Calculated properties

compound & space group & theory & enthalpy of formation [eV per atom] & experimental value \\
\hline
A15 niobium stannide & - & r²SCAN & -0.23 & NbSn0.3333 (alloy, Pm-3n): formation enthalpy = -21.59 kJ/mol (298 K, Knudsen effusion mass spectrometry at high temperature) \\
α-tin(II) selenide & Pnma, no. 62 & r2SCAN+rVV10 & -0.47 & formation enthalpy = -21.7 kcal/mol (298 K, hot-zone calorimetry) \\
PaGeTe & P4/nmm, no. 129 & r²SCAN & -0.77 & - \\
lithium iodate & R-3, no. 148 & HSE06+D3 & -0.85 & LiIO3 (P63): formation enthalpy = -503 kJ/mol, or -1.04 eV/atom (298 K) \\